Calculated properties

| formula | symmetry | case | method | remark | result | expt. |
|---|---|---|---|---|---|---|
| Pd2Ag5 | C2/c | (001) surface, 11.0 Å film | r2SCAN+SOC | doubtful | density of states within about 0.2 eV of the Fermi level 0.291 states/eV per atom | - |
| rhombohedral LaGaO3 | R-3c | Nd substituting for La, 1 in 6 | r2SCAN meta-GGA | - | net spin moment of the cell 3 μB; largest spin moment on one atom 2.677 μB | - |
| BiMg4Li4As3 | P-43m | - | DFT (PBEsol) | - | birefringence (extraordinary less ordinary index) 0.000 | - |
| VSrBaO4 | Cmcm | - | HSE06 hybrid DFT | - | magnetic moment 0.14 μB per atom | - |
| ordered Hg0.4Zn0.6Se0.8Te0.2 (0 1 0) | Imm2 | 8.4 Å film | DFT (PBEsol) | - | electron affinity 4.32 eV | - |
| ZnMnCr2F8 | C2/m | - | r2SCAN meta-GGA | not the ground state | shortest distance between two atoms 1.971 Å | - |
| AgPdY2 | Fm-3m | substitutional Au impurity at the Ag site, 1 in 8 | r2SCAN+SOC | - | density of states within about 0.4 eV of the Fermi level 0.641 states/eV per atom | - |
| YMg4Sr3 | P4/mmm | neutral native Sr interstitial, 32-atom cell | SCAN+rVV10 | - | density of states within about 0.4 eV of the Fermi level 0.839 states/eV per atom | - |
| chalcopyrite CuBS2 | - | substitutional Zn impurity at the Cu site, 25% Zn | HSE06 hybrid DFT | - | calculated widest gap near the Fermi level 2.458 eV; calculated gap between filled and empty levels 0.000 eV | undoped CuBS2 (I-42d): band gap 3.61 eV (powder, UV-Vis diffuse reflectance) |
| Pt2B (0 1 0) | Fddd | 4.3 Å film | PET-MAD-S 1.6 (machine-learned potential) | doubtful | surface energy 1.63 J/m² | - |
| PdV (1 0 0) | Pnma | 4.6 Å film | vdW-DF3-opt2 | - | density of states within about 0.2 eV of the Fermi level 0.989 states/eV per atom | - |
| AgSe2NbO7 | Cmcm | Sb substituting for Se, 1 in 8 | rVV10 | - | substitution energy -1.04 eV | - |
| ordered In0.2Ga0.2Al0.6P | Cm | neutral Ga antisite on the Al site (site 1 of 3), 30-atom cell, from the pure elements | DFT (PBEsol) | - | formation energy 0.38 eV | - |
| GaFeMnV (1 1 0) | F-43m | 6.0 Å film | DFT (PBEsol) | doubtful | surface energy 2.54 J/m² | - |
| Mg2YBiO6 | R3 | neutral O vacancy (site 2 of 2), 40-atom cell, from the pure elements | DFT (PBEsol) | - | formation energy 3.04 eV | - |
| FeCo3Al2 | P4/mmm | - | AM05 | doubtful: the average over energy may be far from the value at the Fermi level itself, and can even change the other way | density of states within about 0.4 eV of the Fermi level 0.534 states/eV per atom; spin polarisation near the Fermi level -15.11 % | - |
| Ga3Zn6Sr2 | P-62m | - | BEEF-vdW | - | density of states within about 0.4 eV of the Fermi level 0.417 states/eV per atom | - |
| SnVS2Se2 | Pm | substitutional P impurity at the Se site (site 1 of 4), 25% P | r2SCAN+D3(BJ) | - | lattice constant a 6.374 Å; lattice constant b 3.562 Å; lattice constant c 12.15 Å; mean distance from the doped site to its 3 nearest neighbours 2.417 Å; change in volume per atom 3.378 % | - |
| Pt2Te (10-10) | P63/mmc | 13.5 Å film | DFT (PBEsol) | - | surface energy 1.55 J/m² | - |
| Ti6CoS2 | P31m | neutral Co-on-Ti antisite (11-fold site), 27-atom cell | DFT (PBEsol) | - | density of states within about 0.4 eV of the Fermi level 0.809 states/eV per atom | - |
| ordered Sn0.25Si0.75O2 | C2 | neutral Si monovacancy (site 1 of 2), 24-atom cell | DFT (PBEsol) | - | net spin moment of the cell 4 μB; largest spin moment on one atom 0.755 μB | - |
| AgAu2 (1 0 0) | Cmcm | 8.2 Å film | WC | - | density of states within about 0.2 eV of the Fermi level 0.296 states/eV per atom | - |
| GaMo2C MAX phase (10-10) | - | 13.1 Å film | DFT (PBEsol) | - | surface energy 2.87 J/m² | - |
| ZnCu2PdY4 | - | (11-20) slab, about 7 Å thick ({110} on the underlying cubic axes), with Au for the outermost Cu | rev-vdW-DF2 | - | work function 3.65 eV | - |